DFT results

compound & symmetry & theory & volume per atom [Å^3/atom] & experiment \\
\hline
Zn₅S₄Te & No. 119 & Stillinger-Weber (force field) & 21.7 & - \\
potassium bismuthate (KBiO₃) & No. 167 & MACE-MPA-0+D3(BJ) (machine-learned potential) & 15.3 & - \\
Ti-Ag-Cu compound Ti₄AgCu & No. 123 & MACE-MPA-0 (machine-learned potential) & 16.3 & - \\
Al3InSe4 & P1 & r2SCAN+D3(BJ) & 26.4 & - \\
Si₄Ge₂CSn & No. 6 & DFT-r2SCAN & 19.5 & - \\
dipalladium silicide (Pd₂Si) & No. 189 & MACE-MPA-0 (machine-learned potential) & 14.5 & volume 13.94 Å³/atom (diffraction) \\
SnGeSi₂O₈ & No. 2 & DFT-PBE & 9.5 & - \\
NaMoSO & No. 160 & PET-MAD-S 1.6 (machine-learned potential) & 13.5 & - \\